DFT results

| compound | symmetry | case | theory | result | experimental value |
|---|---|---|---|---|---|
| BeCu2Te2 | P-4m2, tetragonal | - | r2SCAN meta-GGA | V/N 20 A^3/atom | - |
| ZnTe grown at 950 °C (anion share 0.25) with As at a doping level of 10^17.9 cm⁻³ | - | - | HSE (33% exact exchange) defect energies in mass action | base-10 logarithm of the hole concentration per cm³ 17.76; log10 of the compensating charge density in e/cm³ 14.33; log₁₀(solubility/cm⁻³) 19.67; μ − μ_sat -0.867 eV | - |
| GaZnPS | R3m, rhombohedral | - | r²SCAN+rVV10 | volumetric mass density 4.16 g/cc; ΔE vs. competing phases 25 meV per atom; E_coh 3.55 eV atom⁻¹ | - |
| CsCl-type MgRh | Pm-3m | - | r2SCAN meta-GGA | V/N 15 A^3/atom | volume 14.88 Å³/atom (diffraction) |
| IrBO3 | R-3c, rhombohedral | - | r2SCAN meta-GGA | volumetric mass density 9.05 g/cc; ΔE vs. competing phases 102 meV per atom; E_coh 5.96 eV atom⁻¹ | - |
| GeClF3 | R3m, rhombohedral | - | r²SCAN+rVV10 | volumetric mass density 2.82 g/cc; ΔE vs. competing phases 38 meV per atom; E_coh 3.79 eV atom⁻¹ | - |
| ZrW | Pm-3m | (111) surface | DFT (PBE) | surface energy σ 2.0 J/m² | - |
| Ag(100)/MgO/NiO/MgO stack under 1.2% compressive strain | - | - | VASP (PBE+U) | work function 2.95 eV; ordering energy E_order 62.5 meV; work of separation 0.344 J/m² | - |
| Pd2RaP2 (111) | P4/mmm, tetragonal | - | r2SCAN meta-GGA | surface energy σ 0.8 J/m² | - |
| MgPrGe (111) | P4/nmm, tetragonal | - | r2SCAN meta-GGA | work function Φ 3.7 eV | - |
| RhBiTe | P2_1/c, monoclinic | - | r²SCAN+rVV10 | total magnetic moment per atom 0.0 μB/atom | - |
| BeAcGe (10-12) | P6_3/mmc, hexagonal | - | r²SCAN+rVV10 | surface energy σ 1.2 J/m² | - |
| NpAg2Au2 | C2/m | - | r2SCAN meta-GGA | total magnetic moment per atom 0.0 μB/atom | - |
| SnMo2Ta7 | P4/nmm, tetragonal | - | r²SCAN+rVV10 | formation energy from the elements 0.0 eV atom⁻¹ | - |
| DyMgPd | P-62m | - | r2SCAN meta-GGA | V/N 21 A^3/atom | - |
| Si in Ge(001) at +2.5% strain under Bi at Δμ = −0.04 eV | - | - | r2SCAN meta-GGA | specific surface energy 0.342 J/m²; clearing potential Δμ_clear -0.766 eV; mean surface stress ⟨f⟩ -0.135 N/m; chemical-potential margin to the nearest phase boundary 0.73 eV; energy change upon segregation ΔE_seg 0.0743 eV | - |
| ZnBe2O3 | Cmc21 | - | r2SCAN meta-GGA | formation energy from the elements -2.5 eV atom⁻¹ | - |
| ScSmO3 | R-3c, rhombohedral | - | r2SCAN meta-GGA | formation energy from the elements -3.8 eV atom⁻¹ | - |
| Ir2BaGe2 | I4/mmm, tetragonal | - | r²SCAN+rVV10 | volumetric mass density 10.60 g/cc; ΔE vs. competing phases -94 meV per atom; E_coh 5.80 eV atom⁻¹; density of states at the Fermi energy 0.20 per eV per atom | - |
| CdBiO2Br | P2_1/m, monoclinic | - | r²SCAN+rVV10 | V/N 20 A^3/atom | - |
| Zr3Co2RuSb3 | P3m1 | - | r2SCAN meta-GGA | V/N 19 A^3/atom | - |
| BiBa3BO3 (110) | P-42_1m, tetragonal | - | r²SCAN+rVV10 | surface energy σ 0.5 J/m² | - |
| HfO2: monoclinic HfO2 with 3 H added, in charge state +1, structure a3944b | - | - | r2SCAN meta-GGA | E − E_initial -1.31 eV | - |
| SrTl2XeS2 | R-3m, rhombohedral | - | HSE06 hybrid DFT | calculated band gap 2.8 eV | - |
| 1T-MnO2 | P-3m1 | - | r²SCAN+U | calculated min. direct gap 2.40 eV | MnO2 (pyrolusite, P42/mnm): band gap 0.25 eV |
| CsPbZrF7 | Cmc21 | - | r2SCAN meta-GGA | total magnetic moment per atom 0.0 μB/atom | - |
| MnP-type RhSi (011) | - | - | PET-MAD, on a structure that it relaxed and DFT didn't | adsorption energy E_ads of COOH (structure optimized and energy computed with a machine-learning interatomic potential) -1.55 eV; adsorption energy E_ads of HCOO (structure optimized and energy computed with a machine-learning interatomic potential) -2.13 eV; difference in adsorption energies (COOH minus HCOO) from geometry optimisation with a machine-learning potential 0.58 eV | - |
| ordered Cd0.2Zn0.8Cl2 | P4_2/n, tetragonal | - | G0W0@r²SCAN (with r²SCAN's spin-orbit coupling added) | calculated Eg^dir (G0W0+SOC) 6.41 eV; calculated direct QP gap minus fundamental QP gap (G_0W_0, SOC included) 0.00 eV | - |
| PtSi6P4N12 | I-43m, cubic | - | a learned potential, on a structure that the potential relaxed and DFT didn't | mean atomic volume of the structure optimised with a machine-learned potential and not with DFT 11.03 A^3/atom; formation energy from a machine-learning potential on its own relaxed structure without DFT relaxation -0.759 eV atom⁻¹; MLIP energy above competing phases (MLIP-relaxed structure, no DFT relaxation) 177 meV per atom | - |
| Ga3Ir4Si | Im-3m, cubic | - | r2SCAN meta-GGA | formation energy from the elements -0.4 eV atom⁻¹ | - |
| CuBaN | Cmcm, orthorhombic | - | r²SCAN+rVV10 | volumetric mass density 5.59 g/cc; ΔE vs. competing phases 39 meV per atom; E_coh 4.20 eV atom⁻¹ | - |
| CuCsO | Cmcm, orthorhombic | - | r²SCAN+rVV10 | V/N 25 A^3/atom | volume 25.60 Å³/atom (diffraction) |